Calculated properties

1. trigonal Bi2 Sb1 Se3 [P-3m1]: r²SCAN volume 31 Å3/atom
2. monoclinic O6 Si2 Zr1 [C2/c]: HSE volume 13 Å3/atom
3. orthorhombic Ge1 V5 [Cmmm]: GGA-PBEsol volume 13 Å3/atom
4. orthorhombic F4 Mg1 Sr1 [Cmc2_1]: r²SCAN+rVV10 volume 13 Å3/atom; vs experiment: F4 Mg1 Sr1 (P21): volume = 13.31 Å³/atom (298 K, diffraction)
5. hexagonal Au1 N4 Ti5 [P6_3/mmc]: r²SCAN volume 11 Å3/atom
6. hexagonal I7 Se1 Ta3 [P6_3mc]: r²SCAN+rVV10 volume 31 Å3/atom
7. tetragonal Ge2 Pd7 Tl1 [I4/mmm]: r²SCAN volume 16 Å3/atom
8. monoclinic ordered CdSiSb0.5P1.5 [C2]: r²SCAN+rVV10 volume 23 Å3/atom
9. cubic Ge3 Rh1 V12 [Fm-3]: r²SCAN volume 13 Å3/atom
10. La27MgIr17 [P1]: r²SCAN volume 27 Å3/atom
11. cubic Ba1 In1 Nb1 O6 Sr1 [F-43m]: r²SCAN+rVV10 volume 14 Å3/atom
12. monoclinic O5 Sb1 Ta1 [C2/c]: r²SCAN volume 12 Å3/atom